Within PET-OMat-S (machine-learned potential), HfSnSi<sub>2</sub>O<sub>8</sub> in P3 (P = 4 GPa) is found to have a volume of 18.5 Å³/atom. Within TPSS, barium fluorogermanate in R-3m ((0001) biaxial strain, ε = +0.8%) is found to have a volume of 14.4 Å³/atom. In experiments on unstrained BaGeF6 (R-3m), the volume is 13.63 Å³/atom (diffraction). VMoN2 in P3m1 (-1% biaxial strain in the (0001) plane) was studied in DFT (PBEsol), where its volume equals 9.0 Å³/atom. RbTlO2 in R-3m was studied in PW91, where its volume equals 17.7 Å³/atom. Within MACE-MPA-0+D3(BJ) (machine-learned potential), scandium orthotantalate in Cmmm ((001) biaxial strain, ε = -1.6%) is found to have a volume of 11.7 Å³/atom. TiSiN2O in P21 (+4.5% biaxial strain in the (001) plane) was studied in PET-OMat-S (machine-learned potential), where its volume equals 14.8 Å³/atom. YReOs<sub>2</sub>Si<sub>2</sub> in Cmmm (P = 1.5 GPa) was studied in optB86b-vdW, where its volume equals 16.3 Å³/atom. V<sub>2</sub>InC in P6<sub>3</sub>/mmc (-1.5% strain applied along the [1-100] axis) was studied in DFT (PBEsol), where its volume equals 12.9 Å³/atom. SnGeO<sub>4</sub> in Cmmm was studied in PET-MAD-S 1.6+D3(BJ) (machine-learned potential), where its volume equals 10.6 Å³/atom. CoAuAg<sub>2</sub> in Pmm2 (alternating spin-up and spin-down (100) planes) was studied in DFT (PBEsol), where its volume equals 15.3 Å³/atom. LaScSi<sub>2</sub>O<sub>7</sub> in C2 ((010) biaxial strain, ε = +2.4%) was studied in r2SCAN meta-GGA, where its volume equals 13.1 Å³/atom. InAl<sub>2</sub>P<sub>3</sub> in Pmm2 was studied in MACE-MPA-0 (machine-learned potential), where its volume equals 22.5 Å³/atom. In<sub>2</sub>MgPb in P6<sub>3</sub>/mmc was studied in DFT (PBEsol), where its volume equals 27.8 Å³/atom. Ti3Co3GeSi2 in P-6 (-1.2% uniaxial strain along [1-100]) was studied in PET-OMat-S (machine-learned potential), where its volume equals 13.2 Å³/atom. strontium cerium oxide in P3m1 ((0001) biaxial strain, ε = +0.8%) was studied in CHGNet 0.3.0 (machine-learned potential), where its volume equals 15.9 Å³/atom. Within PET-OMAD-S (machine-learned potential), Hg<sub>4</sub>SSe<sub>2</sub>Te in Cm is found to have a volume of 29.2 Å³/atom.